Simulation summary

PET-MAD-S 1.6 (machine-learned potential) predicts that Ta2VC3 (Immm) (-1.2% biaxial strain in the (100) plane) has a V/N of 10 Å3/atom. HSE03 predicts that trigonal AlLaO3 (P3m1) has a computed VBM–CBM gap of 3.4 eV. Measurements on AlLaO3 (perovskite, R-3c) find a band gap of 5.6 eV. GGA-PBEsol gives CoFe (R-3m) a magnetic moment per atom of 1.9 Bohr magnetons per atom. As measured, Fe0.5Co0.5 (Pm-3m) has a saturation moment per atom of 2.42 μB (magnetization). GGA-PBE predicts that ScIn2GaN4 (P3m1) (at 5 GPa) (remark: without LO-TO splitting) has a top zone-centre optical mode of 674 1/cm. GGA-PBEsol predicts that NbPdSi2 (P21/m) (at 6 GPa) has a V/N of 14 Å3/atom. GGA-PBE gives NbAsO5 (P4/nmm) a V/N of 14 Å3/atom. HSE predicts that rhombohedral ordered LiTa0.5Nb0.5O3 (R3) has a computed direct gap Eg,dir of 5.044 eV. PET-OMat-S (machine-learned potential) gives rhombohedral Sr6Li2SbAsO12 (R-3) a V/N of 14 Å3/atom. DFT-LDA predicts that Hf3SnO8 (Amm2) has a reciprocal of the direction-averaged inverse hole effective mass of 1.401 mₑ. DFT-LDA gives SiO2 (Cmcm) a V/N of 18 Å3/atom. Experiment gives SiO2 (P3221) a volume of 12.54 Å³/atom (diffraction). GGA-PBEsol predicts that Zr2Ti2VN5 (R3m) (+3% shear strain between [11-20] and [0001]) has a density of states N(E) averaged over approximately EF ± 0.2 eV of 0.471 states/eV per atom, a ΔE vs. the undeformed cell of 5.910 meV per atom and a σ_shear of 6.265 GPa. HSE06@PBE gives orthorhombic Ta2O5 (Pmmn) (+2% biaxial strain parallel to (100)) a computed VBM–CBM gap of 4.4 eV. When unstrained Ta2O5 (phase not stated) is measured, the band gap is 4.0 eV (approximate).